DFT results

DFT-PBE run on rocksalt LaSb finished: Poisson's ratio (Hill) = 0.264, longitudinal sound speed in the polycrystalline material = 3.845 km/s, polycrystalline transverse sound velocity = 2.178 km/s, Θ_D (elastic) = 220.3 K [experimental value: Debye temperature 211 K]
PET-OMAD-S (machine-learned potential) run on zinc-blende AlP [F-43m] finished: Poisson's ratio (Hill) = 0.279, longitudinal sound speed in the polycrystalline material = 7.724 km/s, polycrystalline transverse sound velocity = 4.277 km/s, Θ_D (elastic) = 518.6 K [experimental value: Debye temperature 687 K (300 K)]
DFT-PBEsol run on B1 SrS, +0.5% uniaxial strain along [001] finished: Poisson's ratio (Hill) = 0.231, longitudinal sound speed in the polycrystalline material = 5.137 km/s, polycrystalline transverse sound velocity = 3.038 km/s, Θ_D (elastic) = 335.3 K
DFT (LDA) run on C [Fd-3m] finished: Poisson's ratio (Hill) = 0.078, longitudinal sound speed in the polycrystalline material = 18.12 km/s, polycrystalline transverse sound velocity = 12.26 km/s, Θ_D (elastic) = 2254 K [experimental value: Poisson's ratio 0.07 (diamond, CVD), longitudinal speed of sound 18240 m/s (diamond), transverse speed of sound 12300 m/s, or 12.3 km/s (diamond), Debye temperature 1840 K (diamond, approximate value)]
DFT-PBEsol run on A15 V3Sn [Pm-3n] finished: Poisson's ratio (Hill) = 0.473, longitudinal sound speed in the polycrystalline material = 5.005 km/s, polycrystalline transverse sound velocity = 1.123 km/s, Θ_D (elastic) = 156.0 K [experimental value: Debye temperature 347 K (A15)]
DFT-PBEsol run on AlSb [F-43m, #216] finished: Poisson's ratio (Hill) = 0.273, Vickers hardness predicted by an empirical model = 4.339 GPa, longitudinal sound speed in the polycrystalline material = 4.679 km/s, polycrystalline transverse sound velocity = 2.613 km/s, Θ_D (elastic) = 280.8 K [experimental value: Poisson's ratio 0.33 (zincblende), Knoop hardness 4 GPa, longitudinal speed of sound 4.85 km/s (298 K), transverse speed of sound 2.84 km/s, Debye temperature 292 K (zincblende, 300 K)]
PBE+D3(BJ) run on GeSiC2 [P-6m2, #187], -1% uniaxial strain along [1-100] finished: Poisson's ratio (Hill) = 0.257
DFT-PBEsol run on antiperovskite K3AuO finished: Poisson's ratio (Hill) = 0.253, longitudinal sound speed in the polycrystalline material = 3.136 km/s, polycrystalline transverse sound velocity = 1.804 km/s, Θ_D (elastic) = 196.0 K
DFT-PBEsol run on zincblende BAs, +2% biaxial strain in the (001) plane finished: Poisson's ratio (Hill) = 0.131, longitudinal sound speed in the polycrystalline material = 7.533 km/s, polycrystalline transverse sound velocity = 4.908 km/s, Θ_D (elastic) = 663.8 K [experimental value: unstrained BAs (cubic, F-43m): Poisson's ratio 0.22; unstrained BAs (zincblende, F-43m): Debye temperature 800 K]
DFT-PBEsol run on Ta3AlC [Pm-3m] finished: Poisson's ratio (Hill) = 0.465, longitudinal sound speed in the polycrystalline material = 4.394 km/s, polycrystalline transverse sound velocity = 1.130 km/s, Θ_D (elastic) = 154.4 K
PET-OMAD-S (machine-learned potential) run on NaCl-type CaTe finished: Poisson's ratio (Hill) = 0.246, longitudinal sound speed in the polycrystalline material = 4.128 km/s, polycrystalline transverse sound velocity = 2.395 km/s, Θ_D (elastic) = 251.5 K
DFT (LDA) run on rock-salt LiCl [Fm-3m] finished: Poisson's ratio (Hill) = 0.225, longitudinal sound speed in the polycrystalline material = 5.816 km/s, polycrystalline transverse sound velocity = 3.463 km/s, Θ_D (elastic) = 459.9 K [experimental value: Poisson's ratio 0.248 (rock salt, 295 K, Hill average of measured single-crystal constants, ultrasonic pulse), longitudinal speed of sound 5.256 km/s (rock salt, 295 K, Hill average of single-crystal constants, ultrasonic pulse), transverse speed of sound 3.06 km/s (at 298 K), Debye temperature 422 K]
DFT-PBEsol run on rock-salt SnSe [Fm-3m] finished: Poisson's ratio (Hill) = 0.275, longitudinal sound speed in the polycrystalline material = 3.983 km/s, polycrystalline transverse sound velocity = 2.220 km/s, Θ_D (elastic) = 247.8 K [experimental value: SnSe (Pnma): Poisson's ratio 0.37 (ultrasonic pulse echo), transverse speed of sound 1250 m/s (ultrasonic pulse echo); SnSe (orthorhombic, Pnma): Debye temperature 210 K (80 K); SnSe (α, Pnma): longitudinal speed of sound 2717 m/s]
DFT-PBEsol run on zincblende BeTe, -1% uniaxial strain along [111] finished: Poisson's ratio (Hill) = 0.228, longitudinal sound speed in the polycrystalline material = 4.778 km/s, polycrystalline transverse sound velocity = 2.836 km/s, Θ_D (elastic) = 334.2 K
DFT-PBEsol run on cubic CdSe [F-43m, #216], -1.6% uniaxial strain along [001] finished: Poisson's ratio (Hill) = 0.368, longitudinal sound speed in the polycrystalline material = 3.599 km/s, polycrystalline transverse sound velocity = 1.643 km/s, Θ_D (elastic) = 181.2 K [experimental value: unstrained CdSe (P63mc): Poisson's ratio 0.38 (polycrystal, 295 K, from pulse-echo speeds of sound), longitudinal speed of sound 3.86 km/s (300 K), transverse speed of sound 1.54 km/s (300 K), Debye temperature 180 K]
PET-OMAD-S (machine-learned potential) run on B1 YBi finished: Poisson's ratio (Hill) = 0.262, longitudinal sound speed in the polycrystalline material = 3.542 km/s, polycrystalline transverse sound velocity = 2.012 km/s, Θ_D (elastic) = 213.6 K
DFT-PBEsol run on vacancy-ordered double perovskite Cs2PbCl6 finished: Poisson's ratio (Hill) = 0.273, longitudinal sound speed in the polycrystalline material = 2.162 km/s, polycrystalline transverse sound velocity = 1.207 km/s, Θ_D (elastic) = 126.8 K
DFT-PBEsol run on KH [Fm-3m, #225] finished: Poisson's ratio (Hill) = 0.199, longitudinal sound speed in the polycrystalline material = 4.433 km/s, polycrystalline transverse sound velocity = 2.716 km/s, Θ_D (elastic) = 318.6 K
DFT-r2SCAN run on CsBr [Pm-3m, #221], on the lattice of CsCl finished: Poisson's ratio (Hill) = 0.279, longitudinal sound speed in the polycrystalline material = 3.178 km/s, polycrystalline transverse sound velocity = 1.760 km/s, Θ_D (elastic) = 177.7 K [experimental value: unstrained CsBr (CsCl structure, Pm-3m): longitudinal speed of sound 2.464 km/s (polycrystal, derived from elastic constants and density, VRH average), transverse speed of sound 1.393 km/s (polycrystal, derived from elastic constants and density, VRH average); unstrained CsBr (CsCl type, Pm-3m): Poisson's ratio 0.262 (single crystal, 298 K, Hill average of single-crystal constants, ultrasonic pulse), Debye temperature 130 K (calorimetric)]
DFT-PBEsol run on B1 SrO finished: Poisson's ratio (Hill) = 0.238, longitudinal sound speed in the polycrystalline material = 5.833 km/s, polycrystalline transverse sound velocity = 3.419 km/s, Θ_D (elastic) = 439.6 K [experimental value: Poisson's ratio 0.21 (cubic, polycrystal, 293 K), longitudinal speed of sound 5.674 km/s (300 K, Hill average of single-crystal elastic constants), transverse speed of sound 3.43 km/s (rock salt, single crystal, 300 K, Hill average from single-crystal constants, ultrasonic pulse), Debye temperature 438.1 K (rock salt, 298 K, from elastic constants, Hill average of single-crystal elastic constants, ultrasonic pulse)]
DFT-PBEsol run on bcc Na, started as bcc finished: Poisson's ratio (Hill) = 0.339 [experimental value: Poisson's ratio 0.34 (bcc, 298 K, annealed)]
DFT-PBE run on L12 ZrAl3 [Pm-3m] finished: Poisson's ratio (Hill) = 0.238, longitudinal sound speed in the polycrystalline material = 6.804 km/s, polycrystalline transverse sound velocity = 3.990 km/s, Θ_D (elastic) = 509.4 K [experimental value: ZrAl3 (I4/mmm): Poisson's ratio 0.19 (single crystal), Debye temperature 577 K (single crystal, 295 K, from elastic constants, ultrasonic velocities)]
DFT-PBE run on cubic BN, at 20 GPa finished: Poisson's ratio (Hill) = 0.142, longitudinal sound speed in the polycrystalline material = 16.57 km/s, polycrystalline transverse sound velocity = 10.70 km/s, Θ_D (elastic) = 1961 K [experimental value: BN (cubic, F-43m): Poisson's ratio 0.121 (298 K, isotropic aggregate average from single-crystal elastic constants); BN (zinc blende, F-43m) at ambient pressure: longitudinal speed of sound 16000 m/s, or 16 km/s (orientational average, inelastic X-ray scattering); BN (zincblende, F-43m) at ambient pressure: transverse speed of sound 10780 m/s, or 10.78 km/s (orientational average, from measured elastic moduli), Debye temperature 1700 K (derived from infrared spectrum, infrared spectroscopy)]
PET-OMAD-S (machine-learned potential) run on B1 YN finished: Poisson's ratio (Hill) = 0.193, longitudinal sound speed in the polycrystalline material = 7.301 km/s, polycrystalline transverse sound velocity = 4.505 km/s, Θ_D (elastic) = 609.4 K
revPBE+D3 run on CaCl2 [Fm-3m, #225] finished: Poisson's ratio (Hill) = 0.349, longitudinal sound speed in the polycrystalline material = 4.984 km/s, polycrystalline transverse sound velocity = 2.401 km/s, Θ_D (elastic) = 272.4 K
DFT-r2SCAN run on rock-salt CaS [Fm-3m] finished: Poisson's ratio (Hill) = 0.216, longitudinal sound speed in the polycrystalline material = 6.776 km/s, polycrystalline transverse sound velocity = 4.077 km/s, Θ_D (elastic) = 470.7 K